DFT results

crystal  space group  case  method  remark  result  expt.
triclinic cadmium pyroborate  #2  Hg-on-B substitution (site 1 of 2), 1 in 8  LDA  doubtful: it includes the strain energy of another functional's geometry  energy of substitution 7.84 eV  -
Hf3ZrS4Te4  Pm  sheet, 1 layer  r2SCAN+D3(BJ)  -  heat of formation -1.35 eV per atom  -
orthorhombic La2Pd4GeAs3  #21  Si-on-As substitution (5-fold site), 1 in 9  PET-OMat-S (machine-learned potential)  -  energy of substitution -0.04 eV  -
monoclinic Sn2SiSe3S  #8  -  r2SCAN  -  computed band gap 0.83 eV  -
tetragonal gallium phosphide  #136  -  HSE12s  -  computed band gap 1.86 eV  GaP (cubic, F-43m): band gap 2.26 eV (300 K)
HfRhPtIn  -  (100) film, about 8 Å thick, with Pb for the outermost In  r2SCAN  -  N(E) within ~0.2 eV of EF 0.678 states/eV per atom  -
Pd6SeS  Amm2  -  HSE06  -  N(E) within ~0.4 eV of EF 0.289 states/eV per atom  -
HfZr4C4  I4/m  (100) surface, 11.1 Å film  r2SCAN+SOC  doubtful: it includes the strain energy of another functional's geometry  surface energy γ 2.31 J m-2  -
hexagonal ZrTiCSe  #186  Si-on-C substitution, 1 in 8  HSE06  -  energy of substitution 1.95 eV  -
hexagonal SrPdP  #194  As-on-P substitution, 1 in 8  HSE06  -  energy of substitution 0.05 eV  -
orthorhombic ZrIBr2  #38  Te-on-I substitution, 1 in 8  rVV10  -  energy of substitution 0.58 eV  -
trigonal dihafnium sulfide (11-20) surface  #164  5.1 Å film  r2SCAN  -  average nearest-neighbor distance 2.529 angstrom; film thickness measured between the outermost atomic centers 3.971 angstrom; closest atom–atom distance 2.494 angstrom  -
orthorhombic ordered Cd0.8Hg0.2S0.6Se0.4 (010) surface  #44  10.5 Å film  HSEsol  -  computed band gap 1.89 eV  -
delta-TiH2  Fm-3m  (111) surface, 12.6 Å film  LDA  -  computed band gap 0.00 eV  bulk TiH2 (Fm-3m): band gap 0 eV (metallic, no gap)
B2 VRu  #221  -  r2SCAN  doubtful: a missing or small moment may come from starting with too little spin, or none  N(E) within ~0.4 eV of EF 1.552 states/eV per atom  -
trigonal arsenic triselenide  #164  sheet, 2 layers  r2SCAN+D3(BJ)  -  electron affinity χ 4.54 eV  -
monoclinic Zr5NbC6 (010) surface  #12  9.8 Å film  r2SCAN  -  N(E) within ~0.2 eV of EF 0.307 states/eV per atom  -
cubic MgHfNiZn  #216  -  PET-OMat-S (machine-learned potential)  without LO-TO splitting  highest optical phonon frequency at Γ 272 cm-1  -
rhombohedral Cd2AlBiO6  #146  -  LDA  -  computed maximum bandgap in the neighbourhood of the Fermi energy 1.734 eV; computed ε(lowest unoccupied) − ε(highest occupied) 0.646 eV  -
orthorhombic Ba2AgGa3  #69  Rb-on-Ba substitution (next to 2 Ag and 10 Ga), 1 in 8  r2SCAN+rVV10  doubtful: it includes the strain energy of another functional's geometry  energy of substitution 1.66 eV  -
Mg2ZrTiN4  P2/m  Ta substituting for Zr, 1 in 4  PET-MAD-S 1.6+D3(BJ) (machine-learned potential)  -  energy of substitution 0.69 eV  -
orthorhombic V5Ir (010) surface  #65  6.2 Å film  LDA  -  WF 4.47 eV  -
IrGaGe2  Cmcm  (110) surface, 10.7 Å film  r2SCAN+SOC  -  surface energy γ 1.23 J m-2  -
monoclinic strontium fluoroberyllate  #14  Cu-on-Be substitution, 1 in 8  PBEsol  -  energy of substitution 6.36 eV  -